Computed values

Task: estimate the r2SCAN+rVV10 result for LiTaOF4 in I-4.
Answer: formation energy -3.40 eV per atom

Q: What does PBE+U give for tetragonal MoCrCl₄F₂ in P4/m, #83?
A: The formation energy is -1.76 eV per atom.

Q: What does r2SCAN give for hexagonal PtTm₆Si₂ in P6̄2m, #189?
A: The formation energy is -0.76 eV per atom.

Task: estimate the PBE result for Na2Mn3Cl8 in R-3m.
Answer: formation energy -1.34 eV per atom

Q: What does r2SCAN+rVV10 give for monoclinic CoFeO₄H₂ in P2₁/c, #14?
A: The formation energy is -1.36 eV per atom.

Task: estimate the r2SCAN result for tetragonal AlAgSiTe₄ in I4̄, #82.
Answer: formation energy -0.29 eV per atom

Q: What does r2SCAN give for tetragonal Mn₂CoCs₂S₄ in I4̄2d, #122?
A: The formation energy is -1.16 eV per atom.

Q: What does r2SCAN+rVV10 give for orthorhombic NbAg₂KS₄ in Pma2, #28?
A: The formation energy is -0.82 eV per atom.

Task: estimate the r2SCAN+U result for monoclinic TcMnBr₄Cl₂ in C2, #5.
Answer: formation energy -0.99 eV per atom

Task: estimate the PBE result for BeCN2 in I-42d.
Answer: formation energy -0.42 eV per atom

Task: estimate the r2SCAN+rVV10 result for LuOBr in R-3m.
Answer: formation energy -3.19 eV per atom

Task: estimate the r2SCAN result for cubic Ir₇Ca₄Ge₆ in Im3̄m, #229.
Answer: formation energy -0.66 eV per atom

Q: What does r2SCAN give for tetragonal Ca₉Rb₂Se₉ in P4/nmm, #129?
A: The formation energy is -2.06 eV per atom.

Task: estimate the r2SCAN result for hexagonal NbYN₂ in P6₃/mmc, #194.
Answer: formation energy -1.65 eV per atom

Q: What does r2SCAN give for hexagonal Os₃VNb₂ in P6₃/mmc, #194?
A: The formation energy is -0.24 eV per atom.

Q: What does r2SCAN give for cubic Mn₄Cu₃EuO₁₂ in Im3̄, #204?
A: The formation energy is -1.84 eV per atom.

Task: estimate the r2SCAN+U result for KNaNi2O4 in P-1.
Answer: formation energy -1.26 eV per atom

Q: What does PBE give for Ti3W2B10 in R-3m?
A: The formation energy is -0.78 eV per atom.

Q: What does r2SCAN+U give for orthorhombic TaNi₂Li₃O₆ in Fddd, #70?
A: The formation energy is -2.25 eV per atom.

Task: estimate the r2SCAN result for tetragonal Cd₅OS₄ in I4̄m2, #119.
Answer: formation energy -0.85 eV per atom

Task: estimate the PBE result for rhombohedral Sb₃AsO₆ in R3̄m, #166.
Answer: formation energy -1.26 eV per atom

Q: What does r2SCAN+rVV10 give for monoclinic Ti₂Na₂TeO₈ in C2/m, #12?
A: The formation energy is -2.43 eV per atom.

Q: What does r2SCAN give for NaCuZnS2 in P2/m?
A: The formation energy is -0.86 eV per atom.

Task: estimate the r2SCAN+U result for monoclinic VTiF₆ in P2₁/c, #14.
Answer: formation energy -3.44 eV per atom

As measured, TbN (Fm-3m) has a formation enthalpy of -350 kJ/mol (powder, 298 K, oxide melt solution calorimetry).
Q: What does r2SCAN give for TbN in Fm-3m?
A: The formation energy is -1.94 eV per atom.

Task: estimate the r2SCAN+rVV10 result for tetragonal SrK₂I₄ in I4̄2d, #122.
Answer: formation energy -1.79 eV per atom

Q: What does r2SCAN give for monoclinic HfNaKO₃ in C2/c, #15?
A: The formation energy is -2.74 eV per atom.

Q: What does r2SCAN give for orthorhombic Co₂ReWSi₂ in Imm2, #44?
A: The formation energy is -0.32 eV per atom.

Q: What does rev-vdW-DF2 give for trigonal Ti₂NCl₂ in P3̄m1, #164?
A: The formation energy is -1.86 eV per atom.

Task: estimate the r2SCAN+rVV10 result for rhombohedral CdKBr₃ in R3̄, #148.
Answer: formation energy -1.39 eV per atom

Q: What does r2SCAN give for orthorhombic Mo₂Nb₂O₁₁ in Imm2, #44?
A: The formation energy is -2.43 eV per atom.

Q: What does PBE give for cubic Li₃B in Fm3̄m, #225?
A: The formation energy is 0.36 eV per atom.